TbHf3FeZn11 (P4mm)
functional: PBE
volume per atom: 17.0 Å³ per atom

WReO6 (P4/mmm), -0.75% biaxial strain in the (001) plane
functional: SevenNet-0 (machine-learned potential)
volume per atom: 13.8 Å³ per atom

Mo3WS8 (Imm2), +1% uniaxial strain along [100]
functional: PET-OMat-S+D3(BJ) (machine-learned potential)
volume per atom: 17.6 Å³ per atom

ordered HgS₀.₂₅Se₀.₅Te₀.₂₅ (Pm)
functional: Stillinger-Weber (force field)
volume per atom: 28.6 Å³ per atom

ordered Hf₀.₅Ti₀.₅MoC₂ (C2/m)
functional: PET-MAD-S 1.6 (machine-learned potential)
volume per atom: 10.8 Å³ per atom

SrNi₂As₂ (I4/mmm), (001) biaxial strain, ε = +1%
functional: RPBE
volume per atom: 19.4 Å³ per atom

Ti₅Nb₂N₇ (C2/m), ordering with C2/m symmetry, 38% of pairs unlike
functional: GFN1-xTB (tight binding)
volume per atom: 8.6 Å³ per atom

BiCuSeO (P4/nmm), +1.6% axial strain in the [100] direction
functional: PBE
volume per atom: 17.8 Å³ per atom

TlAsGe₂N₄ (I4̄), at 8 GPa
functional: PBEsol
volume per atom: 12.6 Å³ per atom

ordered Hf₀.₆Zr₀.₄N (C2/m), -1% axial strain in the [100] direction
functional: r²SCAN
volume per atom: 11.7 Å³ per atom

Hf₃GeO₈ (P4/mmm)
functional: PBE
volume per atom: 10.7 Å³ per atom

Au3Mg (Pm-3m)
functional: LDA
volume per atom: 16.6 Å³ per atom
experiment: Au3Mg (Cmcm): volume = 16.92 Å³/atom (diffraction)

NaZnVO₄ (Cmcm)
functional: PBE
volume per atom: 12.4 Å³ per atom

orthorhombic tungsten hemicarbide
functional: PET-MAD-S 1.6 (machine-learned potential)
volume per atom: 12.5 Å³ per atom

barium titanium trisulfide (Amm2)
functional: MACE-MPA-0 (machine-learned potential)
volume per atom: 22.9 Å³ per atom
experiment: BaTiS3 (P63/mmc): volume = 22.92 Å³/atom (diffraction)

SrCaCu2Sb2 (P-3m1), -1% uniaxial strain along [0001]
functional: PET-OMat-S (machine-learned potential)
volume per atom: 24.7 Å³ per atom

Chevrel-phase Mo₆InSe₈ (R3̄)
functional: PBEsol
volume per atom: 20.4 Å³ per atom

Al2PAs (R3m), at 3 GPa
functional: r²SCAN
volume per atom: 21.0 Å³ per atom

AgCu₃Al (R3m)
functional: PET-OMat-S (machine-learned potential)
volume per atom: 13.8 Å³ per atom

Sn₂GeSeTe₂ (P3̄m1)
functional: optB88-vdW
volume per atom: 30.6 Å³ per atom

ordered Ba₀.₅Sr₀.₅ZrO₃ (Amm2), (001) biaxial strain, ε = +3%
functional: SevenNet-l3i5 (machine-learned potential)
volume per atom: 15.7 Å³ per atom

Ti4GaC2Bi (P-6m2)
functional: PBE
volume per atom: 15.0 Å³ per atom

La₂YLuO₆ (P2₁/c)
functional: MACE-MPA-0 (machine-learned potential)
volume per atom: 15.1 Å³ per atom

CuNbO₃ (R3̄c), (0001) biaxial strain, ε = +1%
functional: PBE
volume per atom: 11.4 Å³ per atom
experiment: unstrained CuNbO3 (C2/m): volume = 13.54 Å³/atom (diffraction)